Calculated properties

PBEsol+SOC run on Mn2CoGe (P4/mmm, #123) finished: magnetization M = 1.29 Bohr magnetons per atom; vs measured: Mn2CoGe (F-43m): saturation moment per atom 0.7475 μB (polycrystal, 5 K, SQUID)
LDA run on Lu2Ru2O7 (Fd-3m) finished: magnetization M = 0.08 Bohr magnetons per atom
HSE06 run on Nd2MnIr4As3 (P-4m2, #115) finished: magnetization M = 1.05 Bohr magnetons per atom
PBEsol run on Rb2VBr5 (I4mm), -0.8% uniaxial strain along [001] finished: magnetization M = 0.25 Bohr magnetons per atom